Computed values

Formula	Symmetry	Functional	Result	experiment
Sr4Bi3	I-43d	r2SCAN+rVV10	volume 36.8 Å³ per atom	volume 36.81 Å³/atom (diffraction)
orthorhombic Ca1 Mg4 Zn2	Cmmm	r2SCAN+rVV10	bulk elastic modulus 43 GPa	-
(112)-oriented kesterite-type Cu2ZnGeTe4 surface	-	r2SCAN+rVV10	E_surf 0.53 J/m^2	-
tetragonal Ca1 Ge2 Ru2	I4/mmm	DFT-r2SCAN	volume 18.1 Å³ per atom	-